We ran r2SCAN+D4 on the (100) surface of Ga3NAs2 (Imm2) (5.6 Å film) and found that its electron affinity is 4.46 eV. When the (111) vacancy-ordered double perovskite SnCs$_{2}$Cl$_{6}$ surface (12.4 Å slab) is calculated with HSE06@PBE, the ionization potential is 7.81 eV. We ran revPBE on the (0001) Sc$_{2}$O$_{3}$ surface (R-3c, #167) (7.1 Å slab) and found that its electron affinity is 3.31 eV. We ran HSE06@PBE on the (010) AlGaLi$_{2}$O$_{4}$ surface (C2/m, #12) (7.2 Å slab) and found that its ionization potential is 7.16 eV. We ran PBE on a slab cut parallel to the (11-20) plane of AlAg (ca. 9 Å thick, outermost aluminum exchanged for tin) (remark: doubtful) and found that its density of states within about 0.2 eV of the Fermi level is 0.409 states/eV per atom. When the (10-10) wurtzite SiC surface (8.0-Å-thick slab passivated with hydrogen) is calculated with r²SCAN, the ionization potential is 5.16 eV. We ran PBE on the (311) fcc Cu surface (7.5 Å slab) (remark: doubtful: it includes the strain energy of another functional's geometry) and found that its surface energy is 1.74 J/m². Measurements on Cu (Fm-3m) find a mean surface energy of 1.67 J/m² (solid-vapour, used for boundary data at 1065 C). When a slab cut parallel to the (100) plane of InNiPdSb (thickness ≈ 7 Å, indices referred to the ordered cell, Au substituted for the outermost In) is calculated with PBEsol, the density of states within about 0.2 eV of the Fermi level is 0.643 states/eV per atom. We ran PBE on a slab cut parallel to the (001) plane of ScN (ca. 14 Å thick, outermost scandium exchanged for aluminum) and found that its ionization potential is 5.30 eV. When Mg$_{4}$Cd$_{4}$Se$_{3}$Te$_{5}$ (Pm, #6) is calculated with PBEsol, the hole mass (harmonic mean over directions) is 0.344 m_e. When the (11-20) BiNbLi$_{2}$O$_{6}$ surface (R-3, #148) (7.9 Å slab) is calculated with PBE, the theoretical smallest direct gap is 0.954 eV. We ran PBE on Mo$_{2}$WTa$_{2}$ (Cm, #8) and found that its lattice constant a is 13.17 Å, its lattice constant b is 4.549 Å, its lattice constant c is 2.819 Å, its density is 14.64 g/cm³, its mean distance to the nearest neighbour is 2.729 Å and its β of the conventional cell is 97.63 °. We ran PBE on LaAu$_{3}$SiAl (P2/m, #10) and found that its density of states within about 0.4 eV of the Fermi level is 0.376 states/eV per atom. When a neutral Al vacancy defect (Vac$_\text{Al}$) (11-fold site) in Al$_{3}$Pd$_{2}$ (C2/m, #12) ((11-20)-oriented, in-plane biaxial strain of -1.5%, supercell size 30 atoms) is calculated with PBEsol, the density of states within about 0.4 eV of the Fermi level is 0.296 states/eV per atom. We ran r2SCAN+D3(BJ) on the (11-20) Mg$_{3}$HgS$_{2}$Se$_{2}$ surface (P3m1, #156) (4.1 Å slab) (remark: doubtful: it includes the strain energy of another functional's geometry) and found that its surface energy is 0.38 J/m². We ran PBE+D3 on the (110) RbCs$_{2}$I$_{3}$ surface (I4/mmm, #139) (3.8 Å slab) (remark: doubtful: it includes the strain energy of another functional's geometry) and found that its surface energy is 0.15 J/m². When La3Sc (Imm2) is calculated with PBEsol, the volume is 31.6 Å³ per atom. We ran r²SCAN on the (11-20) Zn$_{2}$CaP$_{2}$ surface (P-3m1, #164) (4.0 Å slab) and found that its ionization potential is 4.71 eV. In experiments on Zn2CaP2 (P-3m1), the ionisation energy is 5 eV (powder, photoelectron yield spectroscopy). When ordered Mg<sub>0.5</sub>Zn<sub>0.5</sub>S<sub>0.25</sub>Se<sub>0.25</sub>Te<sub>0.5</sub> (#6) is calculated with PBEsol, the density is 4.312 g/cm³, the mean distance to the nearest neighbour is 2.491 Å, the lattice constant a is 6.943 Å, the lattice constant b is 4.155 Å, the lattice constant c is 7.283 Å and the β of the conventional cell is 90.36 °. When ZnSnO3 (C2/m) is calculated with PBE, the elastic Debye temperature is 339.7 K. When a slab cut parallel to the (110) plane of InAs (ca. 9 Å thick, outermost arsenic exchanged for antimony) is calculated with PBE+D3(BJ), the electron affinity is 3.79 eV. We ran r²SCAN on a S substitutional on Cl (S$_\text{Cl}$) in K$_{2}$ClBr (R-3m, #166) (on 1 of 7 sublattice sites) and found that its lattice constant a is 4.596 Å, its lattice constant c is 22.14 Å, its mean distance from the doped site to its 6 nearest neighbours is 3.246 Å and its change in volume per atom is 0.704 %. We ran PET-MAD-S 1.6 (machine-learned potential) on PbFBr (P4/nmm) and found that its volume is 22.5 Å³ per atom. Measurements on it find a volume of 22.10 Å³/atom (diffraction). When Al6SbAs4P (Cm) is calculated with PBEsol, the volume is 23.4 Å³ per atom.